ZnFeCrO4 in Imma was studied in r2SCAN+U, where its mean atomic volume equals 11 Å^3/atom.

ordered Cd₀.₅Zn₀.₅O in Pmn2₁, #31 was studied in r2SCAN, where its mean atomic volume equals 14 Å^3/atom.

ordered AgGa₀.₅Al₀.₅Se₂ in I4̄, #82 was studied in r2SCAN+rVV10, where its mean atomic volume equals 24 Å^3/atom.

β-Na2S2 in P63/mmc was studied in r2SCAN, where its mean atomic volume equals 22 Å^3/atom. When Na2S2 (R-3m) is measured, the volume is 26.23 Å³/atom (diffraction).

LaPdAu11 in C2/m was studied in r2SCAN, where its mean atomic volume equals 19 Å^3/atom.

CuEuFTe in P4/nmm, #129 was studied in r2SCAN, where its mean atomic volume equals 20 Å^3/atom.

Within r2SCAN, strontium zirconate in Imma, #74 is found to have a mean atomic volume of 14 Å^3/atom. Measurements on SrZrO3 (Pnma) find a volume of 13.79 Å³/atom (diffraction).

Within r2SCAN, Cs2H2P2O7 in C2/c is found to have a mean atomic volume of 16 Å^3/atom. Experimentally, it has a volume of 15.86 Å³/atom (diffraction).

Within r2SCAN, C₄IrSc₃ in Immm, #71 is found to have a mean atomic volume of 12 Å^3/atom. Measurements on C4IrSc3 (C2/m) find a volume of 11.57 Å³/atom (diffraction).

InSnTe in R3̄m, #166 was studied in r2SCAN+rVV10, where its mean atomic volume equals 36 Å^3/atom.

Within r2SCAN, melilite-type Be₂Er₂GeO₇ is found to have a mean atomic volume of 11 Å^3/atom. In the lab, it shows a volume of 10.86 Å³/atom (diffraction).

Cu₂O₆Sr₃ in I4/mmm, #139 was studied in r2SCAN, where its mean atomic volume equals 13 Å^3/atom.

BaHo2PdO5 in P4/mbm was studied in r2SCAN, where its mean atomic volume equals 14 Å^3/atom. In the lab, it shows a volume of 13.84 Å³/atom (diffraction).

CuF₄Ni in P2₁/c, #14 was studied in r2SCAN+U, where its mean atomic volume equals 11 Å^3/atom.

α-LiAlO2 in R-3m was studied in r2SCAN, where its mean atomic volume equals 8 Å^3/atom. As measured, LiAlO2 (P41212) has a volume of 10.43 Å³/atom (345 K, diffraction).

Within r2SCAN+rVV10, ordered Hg₀.₂Cd₀.₈Te in R3m, #160 is found to have a mean atomic volume of 35 Å^3/atom.

Within r2SCAN+U, F₁₀MnSr₄ in I4/m, #87 is found to have a mean atomic volume of 15 Å^3/atom.

Within r2SCAN+rVV10, RbGdTe4 in P4/nbm is found to have a mean atomic volume of 35 Å^3/atom. Experiment gives it a volume of 35.29 Å³/atom (diffraction).

As₂CuO₈Sr₂ in C2/m, #12 was studied in r2SCAN, where its mean atomic volume equals 15 Å^3/atom.

beta-MgCl2 in P-3m1 was studied in r2SCAN+rVV10, where its mean atomic volume equals 22 Å^3/atom. Measurements on it find a volume of 22.68 Å³/atom (diffraction).

AlN in Fm-3m was studied in r2SCAN, where its mean atomic volume equals 8 Å^3/atom. As measured, AlN (P63mc) has a volume of 10.43 Å³/atom (diffraction).

Ag₂MgSe₄Si in I4̄2m, #121 was studied in r2SCAN+rVV10, where its mean atomic volume equals 25 Å^3/atom.

CaBe2Ge2-type As₂Pt₂Sr was studied in r2SCAN, where its mean atomic volume equals 20 Å^3/atom.

K₂PdS₂ in Immm, #71 was studied in r2SCAN, where its mean atomic volume equals 24 Å^3/atom.